formula, symmetry, system, observed, theory, result
zinc-blende TiC, No. 216, -, "TiC (cubic, Fm-3m): density = 4.93 g/cm³ (293 K)", PBEsol, density 3.864 g/cc; average nearest-neighbor distance ⟨d_NN⟩ 2.029 angstrom; length of lattice vector a 4.687 angstrom; mean bond length between the Ti site and its 4 nearest neighbours 2.029 angstrom
ZrSiO₄, No. 150, -, "ZrSiO4 (zircon, I41/amd): density = 4.7 g/cm³ (mineral)", r2SCAN, density 2.504 g/cc; average nearest-neighbor distance ⟨d_NN⟩ 1.755 angstrom; length of lattice vector a 5.309 angstrom; lattice parameter c 9.958 angstrom; mean bond length between the Zr site and its 4 nearest neighbours 1.954 angstrom
ordered Ga₀.₅Al₀.₅Sb, No. 26, -, -, PBEsol, density 4.879 g/cc; average nearest-neighbor distance ⟨d_NN⟩ 2.650 angstrom; length of lattice vector a 4.335 angstrom; lattice constant b 7.491 angstrom; lattice parameter c 7.131 angstrom; mean bond length between the Sb site and its 4 nearest neighbours 2.659 angstrom
Pt₃Ti₃Ge₂Si, No. 20, -, -, PBE, density 9.442 g/cc; average nearest-neighbor distance ⟨d_NN⟩ 2.558 angstrom; length of lattice vector a 5.961 angstrom; lattice constant b 17.87 angstrom; lattice parameter c 5.958 angstrom
ordered KSn₀.₅Ge₀.₅Cl₃, No. 123, -, -, PBEsol, density 2.641 g/cc; average nearest-neighbor distance ⟨d_NN⟩ 2.824 angstrom; length of lattice vector a 5.331 angstrom; lattice parameter c 10.67 angstrom; mean bond length between the K site and its 12 nearest neighbours 3.773 angstrom
berlinite AlPO4, P3121, -, "density = 2.64 g/cm³ (berlinite, natural crystal), a = 4.941, c = 10.94 Å (berlinite (alpha))", PBE, density 2.460 g/cc; average nearest-neighbor distance ⟨d_NN⟩ 1.578 angstrom; length of lattice vector a 5.054 angstrom; lattice parameter c 11.16 angstrom; mean bond length between the P site and its 4 nearest neighbours 1.543 angstrom
ordered MoS₀.₇₅Te₁.₂₅, No. 6, -, -, r2SCAN+D3(BJ), "density 6.539 g/cc; average nearest-neighbor distance ⟨d_NN⟩ 2.567 angstrom; length of lattice vector a 6.034 angstrom; lattice constant b 3.343 angstrom; lattice parameter c 14.13 angstrom; ∠(a, c) of the conventional cell 95.15 deg"
Cu, No. 213, -, "Cu (cubic, Fm-3m): density = 8.92 g/cm³ (293 K)", PBEsol, density 8.990 g/cc; average nearest-neighbor distance ⟨d_NN⟩ 2.423 angstrom; length of lattice vector a 6.169 angstrom; mean bond length between the Cu site and its 12 nearest neighbours 2.550 angstrom
HfMgHg₂Se₄, No. 164, -, -, PBEsol, density 7.392 g/cc; average nearest-neighbor distance ⟨d_NN⟩ 2.593 angstrom; length of lattice vector a 3.832 angstrom; lattice parameter c 16.25 angstrom; mean bond length between the Hg site and its 2 nearest neighbours 2.598 angstrom
AlYO₃, No. 148, -, "AlYO3 (perovskite, Pnma): density = 5.35 g/cm³ (from unit-cell volume)", LDA, density 4.979 g/cc; average nearest-neighbor distance ⟨d_NN⟩ 1.951 angstrom; length of lattice vector a 5.168 angstrom; lattice parameter c 14.18 angstrom; mean bond length between the Y site and its 6 nearest neighbours 2.255 angstrom
ordered Hf₀.₅Zr₀.₅SiO₄, No. 119, -, -, PBEsol, density 5.811 g/cc; average nearest-neighbor distance ⟨d_NN⟩ 1.713 angstrom; length of lattice vector a 6.590 angstrom; lattice parameter c 5.973 angstrom; mean bond length between the Zr site and its 8 nearest neighbours 2.194 angstrom
GaCuTe₂, No. 160, -, "GaCuTe2 (chalcopyrite, I-42d): density = 5.99 g/cm³", PBEsol, density 5.986 g/cc; average nearest-neighbor distance ⟨d_NN⟩ 2.547 angstrom; length of lattice vector a 4.252 angstrom; lattice parameter c 20.65 angstrom; mean bond length between the Ga site and its 4 nearest neighbours 2.681 angstrom
ordered Sn₀.₂₅Ge₀.₇₅Te, No. 6, -, -, rev-vdW-DF2, "density 6.050 g/cc; average nearest-neighbor distance ⟨d_NN⟩ 2.814 angstrom; length of lattice vector a 4.580 angstrom; lattice constant b 4.264 angstrom; lattice parameter c 11.90 angstrom; ∠(a, c) of the conventional cell 91.05 deg"
ordered CdSe₀.₇₅S₀.₂₅, No. 221, -1% biaxial strain parallel to (001), -, PBEsol, density 7.003 g/cc; average nearest-neighbor distance ⟨d_NN⟩ 2.756 angstrom; minimum distance from Cd to its nearest neighbors 2.756 angstrom; largest Cd–ligand distance in the first coordination shell 2.805 angstrom; lattice strain Δd/d_0 of the (001) planes 0.774 %
HfTaNb2N4, P3m1, -, -, r2SCAN, density 11.29 g/cc; average nearest-neighbor distance ⟨d_NN⟩ 2.230 angstrom; length of lattice vector a 2.975 angstrom; lattice parameter c 11.53 angstrom; mean bond length between the Hf site and its 6 nearest neighbours 2.277 angstrom
HfV4S5Se5, P3m1, -, -, PBE+D3(BJ), density 5.590 g/cc; average nearest-neighbor distance ⟨d_NN⟩ 2.443 angstrom; length of lattice vector a 3.345 angstrom; lattice parameter c 28.73 angstrom; mean bond length between the V site and its 6 nearest neighbours 2.419 angstrom
AsSe, No. 225, -, "AsSe (monoclinic, P21/c): density = 4.811 g/cm³", PBE, density 5.841 g/cc; average nearest-neighbor distance ⟨d_NN⟩ 2.797 angstrom; length of lattice vector a 5.593 angstrom; mean bond length between the Se site and its 6 nearest neighbours 2.797 angstrom
ordered Nb₀.₅Ta₀.₅Al₃, No. 12, -, -, PBE, "density 5.665 g/cc; average nearest-neighbor distance ⟨d_NN⟩ 2.723 angstrom; length of lattice vector a 9.423 angstrom; lattice constant b 3.854 angstrom; lattice parameter c 7.709 angstrom; ∠(a, c) of the conventional cell 114.1 deg"
GaScZnO₄, No. 160, -, -, PBEsol, density 5.135 g/cc; average nearest-neighbor distance ⟨d_NN⟩ 1.965 angstrom; length of lattice vector a 3.274 angstrom; lattice parameter c 25.51 angstrom; mean bond length between the Zn site and its 4 nearest neighbours 1.981 angstrom
AlTaO4, Cmc21, -, "AlTaO4 (alumotantite, Pbcn): density = 7.47 g/cm³", PBEsol, density 6.346 g/cc; average nearest-neighbor distance ⟨d_NN⟩ 1.841 angstrom; length of lattice vector a 3.625 angstrom; lattice constant b 15.93 angstrom; lattice parameter c 4.928 angstrom; mean bond length between the Al site and its 7 nearest neighbours 2.216 angstrom
SnMoSe2Te2, P-6m2, -, -, rev-vdW-DF2, density 6.910 g/cc; average nearest-neighbor distance ⟨d_NN⟩ 2.759 angstrom; length of lattice vector a 3.684 angstrom; lattice parameter c 12.83 angstrom; mean bond length between the Sn site and its 6 nearest neighbours 2.759 angstrom
Hg2ZnTe3, C2, -, -, PBE+D3(BJ), "density 8.153 g/cc; average nearest-neighbor distance ⟨d_NN⟩ 2.697 angstrom; length of lattice vector a 7.442 angstrom; lattice constant b 4.591 angstrom; lattice parameter c 10.14 angstrom; ∠(a, c) of the conventional cell 92.62 deg"
tetragonal TiSrO₃, No. 140, -, "a = 5.511, c = 7.796 Å (diffraction); TiSrO3 (Pm-3m): density = 5.1 g/cm³", PBE, density 4.998 g/cc; average nearest-neighbor distance ⟨d_NN⟩ 2.111 angstrom; length of lattice vector a 5.557 angstrom; lattice parameter c 7.896 angstrom; mean bond length between the Ti site and its 6 nearest neighbours 1.973 angstrom
In₃PdNi₂, No. 65, -, -, r2SCAN, density 8.640 g/cc; average nearest-neighbor distance ⟨d_NN⟩ 2.658 angstrom; length of lattice vector a 5.418 angstrom; lattice constant b 9.227 angstrom; lattice parameter c 4.369 angstrom; mean bond length between the Pd site and its 10 nearest neighbours 2.711 angstrom